Simulation summary

Within WC, wurtzite GaP in P63mc is found to have a volume of 20.6 Å³ per atom. In the lab, GaP (F-43m) shows a volume of 20.24 Å³/atom (diffraction).
Within Stillinger-Weber (force field), 10H-ZnS is found to have a volume of 19.7 Å³ per atom. In experiments on it, the volume is 19.76 Å³/atom (10-layer polytype, diffraction).
trigonal MnFeNi in No. 156 was studied in PET-OMat-S (machine-learned potential), where its volume equals 10.7 Å³ per atom.
orthorhombic AuAlTi2O6 in No. 25 (under an applied pressure of 5 GPa) was studied in PBEsol, where its volume equals 11.1 Å³ per atom.
Within vdW-DF-cx, Nb4S3Te5 in Pm is found to have a volume of 24.6 Å³ per atom.
tetragonal EuZn2GaGe in No. 129 was studied in PBE+U, where its volume equals 20.3 Å³ per atom.
Within PET-MAD-S 1.6+D3(BJ) (machine-learned potential), monoclinic YInN2 in No. 8 (+2.4% (010) biaxial strain) is found to have a volume of 13.9 Å³ per atom.
Within optB88-vdW, orthorhombic Pd3Nb2Te8 in No. 55 is found to have a volume of 28.6 Å³ per atom.
alpha-GaN was studied in PW91, where its volume equals 12.1 Å³ per atom. When GaN (P63mc) is measured, the volume is 11.52 Å³/atom (diffraction).
Within revTPSS, orthorhombic TiTaNiAl9 in No. 42 is found to have a volume of 15.2 Å³ per atom.
Within MACE-MPA-0 (machine-learned potential), SrTiO3 in P4mm is found to have a volume of 12.3 Å³ per atom. When SrTiO3 (Pm-3m) is measured, the volume is 11.91 Å³/atom (diffraction).
Within rSCAN, YCu in Pm-3m is found to have a volume of 20.7 Å³ per atom.
rhombohedral Zr2CN in No. 166 (ε_[11-20] = -1.5%, uniaxial) was studied in PBEsol, where its volume equals 12.2 Å³ per atom.
Within MACE-MPA-0 (machine-learned potential), delafossite CuAlO2 in No. 166 is found to have a volume of 10.3 Å³ per atom. Measurements on CuAlO2 (R-3m) find a volume of 10.04 Å³/atom (diffraction).
Within PBEsol, ScAgOSe in I41md is found to have a volume of 17.0 Å³ per atom.
tetragonal SrSnTi2O6 in No. 121 was studied in PBE, where its volume equals 12.2 Å³ per atom.
Within PET-OMat-S (machine-learned potential), orthorhombic VSnS4 in No. 65 (under an applied pressure of 1 GPa) is found to have a volume of 20.8 Å³ per atom.
orthorhombic ordered ZnS0.6Se0.2Te0.2 in No. 44 (-1.5% (001) biaxial strain) was studied in PBEsol, where its volume equals 21.2 Å³ per atom.
Within LDA, hexagonal Ir2Si in No. 194 is found to have a volume of 13.3 Å³ per atom.
Within SevenNet-l3i5 (machine-learned potential), tetragonal Ni2AlSe2 in No. 139 is found to have a volume of 17.0 Å³ per atom.
Within PBEsol, orthorhombic TiSi in No. 65 (initial space group Amm2) is found to have a volume of 14.1 Å³ per atom.
Within SevenNet-l3i5+D3(BJ) (machine-learned potential), tetragonal ScTaO4 in No. 115 is found to have a volume of 10.5 Å³ per atom.
hexagonal Ta3AlC2 in No. 194 (-1.5% (10-10) biaxial strain) was studied in PBEsol, where its volume equals 12.8 Å³ per atom. When unstrained Ta3AlC2 (P63/mmc) is measured, the volume is 13.18 Å³/atom (293 K, diffraction).
Within r2SCAN, hexagonal Hg in No. 191 (ε_[0001] = -0.8%, uniaxial) is found to have a volume of 27.3 Å³ per atom. Experimentally, unstrained Hg (P21/c) has a volume of 45.13 Å³/atom (diffraction).